{"formula": "MoO3-II", "sg": "P21/m", "xc": "rev-vdW-DF2", "atomic volume [Å^3/atom]": 12.8, "observed": "MoO3 (Pnma): volume = 12.69 Å³/atom (diffraction)"}
{"formula": "monoclinic NbO4Y", "sg": "P2/c", "case": "(001) surface plane, 10.5 Å film", "xc": "PW91", "E_vac − E_VBM [eV]": 7.07}